Na4LiBr5 [I4/mmm], +1% uniaxial strain along [001] by HSEsol -> calculated minimum direct band gap 5.114 eV
BaCaSn₂O₆ [Pm, monoclinic] by DFT-PBEsol -> calculated minimum direct band gap 1.283 eV
Ba₂BiTaO₆ [R3̄, rhombohedral], under biaxial strain of +2% in the (0001) plane, other dimensions fixed by DFT-PBEsol -> calculated minimum direct band gap 2.508 eV [experiment: Ba2BiTaO6 (R-3): band gap 3.2 eV (film, 40 nm, optical absorption)]
CaZnO₂ [P3m1, trigonal], (112̄0) biaxial strain, ε = -4.5% by DFT (LDA) -> calculated minimum direct band gap 1.550 eV
bismuth trichloride, isolated sheet by DFT-HSE06 -> calculated minimum direct band gap 4.319 eV
InSbSeTe₂, isolated sheet by DFT-HSE06 -> calculated minimum direct band gap 0.485 eV
Al₂PAs [P3m1, trigonal] by DFT (LDA) -> calculated minimum direct band gap 1.674 eV
Na₂Mg₂CS [P4mm, tetragonal], (001) biaxial strain, ε = +1.5% by HSE06@PBE -> calculated minimum direct band gap 1.567 eV